Calculated properties

β-copper(I) chloride, -1% uniaxial deformation along [1-100] by PBE+D3(BJ) → atomic volume 19.4 Å³ per atom [experiment: unstrained CuCl (P63mc): volume 21.25 Å³/atom (diffraction)]
ordered Si0.5Ge0.5 (space group Cc) by GFN1-xTB (tight binding) → atomic volume 23.1 Å³ per atom
Co2MnO5 (space group C2/c) by PBE+U → atomic volume 10.1 Å³ per atom
Ba2BiNbO6 (space group Amm2), at 7.5 GPa by PET-OMAD-S (machine-learned potential) → atomic volume 15.2 Å³ per atom
ordered Sn0.5Si0.5O2 (space group I-4) by PET-OMat-S (machine-learned potential) → atomic volume 18.4 Å³ per atom
LaAl2Ge2 (space group P-3m1), biaxially strained by -1.5% in the (0001) plane by DFT-PBEsol → atomic volume 21.6 Å³ per atom [experiment: unstrained LaAl2Ge2 (P-3m1): volume 22.43 Å³/atom (diffraction)]
Pb2ZnTe3 (space group I4/mmm) by PET-MAD-S 1.6 (machine-learned potential) → atomic volume 31.9 Å³ per atom
In3P2As (space group P3m1) by DFT-PBE → atomic volume 27.7 Å³ per atom
Li8HfO6 (space group R-3), biaxially strained by +1.2% in the (11-20) plane by DFT-PBEsol → atomic volume 8.9 Å³ per atom
Na2CoNiO4 (space group P-3m1) by DFT-PBEsol → atomic volume 9.5 Å³ per atom
CoPt3Cu2 (space group P3m1), biaxially strained by -3% in the (11-20) plane by DFT-PBEsol → atomic volume 12.9 Å³ per atom
Co2PtPd (space group Cmmm), -1% uniaxial deformation along [001] by DFT-PBE → atomic volume 13.3 Å³ per atom
Ta4WN5 (space group P-6m2), +1% uniaxial deformation along [0001] by DFT-PBEsol → atomic volume 10.6 Å³ per atom
NiCu (space group P4/nmm) by EAM (force field) → atomic volume 11.5 Å³ per atom
LiZn2Pt (space group Fm-3m) by SCAN → atomic volume 13.4 Å³ per atom
PtNiAl2 (space group P4/mmm) by DFT-PBEsol → atomic volume 13.0 Å³ per atom
ordered ZnS0.25Se0.25Te0.5 (space group Amm2) by PET-MAD-S 1.6+D3(BJ) (machine-learned potential) → atomic volume 24.3 Å³ per atom
MgPbO2 (space group P4/nmm), +0.8% uniaxial deformation along [001] by DFT-PBEsol → atomic volume 18.1 Å³ per atom
hexagonal-diamond germanium by DFT-PBE → atomic volume 23.9 Å³ per atom [experiment: Ge (Fd-3m): volume 22.63 Å³/atom (diffraction)]
KLaRu2O6 (space group P4/mmm), biaxially strained by -3% in the (100) plane by SevenNet-l3i5 (machine-learned potential) → atomic volume 12.2 Å³ per atom
CoGaAl (space group F-43m) by SevenNet-l3i5 (machine-learned potential) → atomic volume 15.2 Å³ per atom
AgTi3Se6 (space group P-3m1) by PBE+D3(BJ) → atomic volume 20.1 Å³ per atom
W4BS (space group I-4m2) by AM05 → atomic volume 14.0 Å³ per atom
beta-tin silicon (space group I4_1/amd) by DFT-PBE → atomic volume 15.2 Å³ per atom [experiment: Si (Fd-3m): volume 20.02 Å³/atom (diffraction)]